In experiments on AgF2 (alpha-AgF2, Pbca), the band gap is 2.2 eV (ceramic, spectroscopic ellipsometry). Within HSE06 hybrid DFT, AgF$_{2}$ (#166) is found to have a calculated band gap of 0.69 eV.
In experiments on SnO2 (phase not stated), the band gap is 3.6 eV (bulk, approximate). Within HSE06 hybrid DFT, SnO$_{2}$ (#12) is found to have a calculated band gap of 3.19 eV.